Computed values

Task: estimate the r2SCAN+D3(BJ) result for C14H12N2S4 (space group P-1, no. 2).
Answer: calculated band gap Eg 0.9 eV

Q: What does DFT-HSE06 give for GaRu2Sc3 (space group P4/mmm, no. 123) (-1% biaxial strain in the (001) plane)?
A: The calculated band gap Eg is 0.0 eV.

Q: What does DFT-HSE06 give for Pt5Ir (space group C2/m, no. 12) (at 4 GPa)?
A: The calculated band gap Eg is 0.0 eV.

Q: What does HSE06+D3 give for C3H12InN (space group R3m, no. 160) (at 3 GPa)?
A: The calculated band gap Eg is 6.0 eV.

Task: estimate the revM06 result for Zr3TiO8 (space group I-42m) (-0.8% biaxial strain in the (001) plane).
Answer: calculated band gap Eg 7.5 eV

Task: estimate the DFT (LDA) result for SrCl2 (space group Pnnm, no. 58).
Answer: calculated band gap Eg 5.0 eV
Experimentally, SrCl2 (Fm-3m) has a band gap of 7.5 eV (Cl K and L2).

Q: What does DFT (LDA) give for Ca3Sr3As4Sb2 (space group P-62m, no. 189)?
A: The calculated band gap Eg is 0.0 eV.

Q: What does rev-vdW-DF2 give for AsGaO3 (space group P4mm, no. 99)?
A: The calculated band gap Eg is 0.9 eV.

Task: estimate the HSE06+D3 result for Kr (space group Fm-3m).
Answer: calculated band gap Eg 8.6 eV
Experiment gives Kr (solid, Fm-3m) a band gap of 11.61 eV.

Q: What does DFT (LDA) give for Nb2Ta (space group Fd-3m, no. 227)?
A: The calculated band gap Eg is 0.0 eV.

Task: estimate the HSE06+D3(BJ) result for PdPt3S8 (space group R-3m, no. 166).
Answer: calculated band gap Eg 0.9 eV

Task: estimate the DFT-PBEsol result for La2NiGaO6 (space group C2/m) (spins ferromagnetic).
Answer: calculated band gap Eg 0.0 eV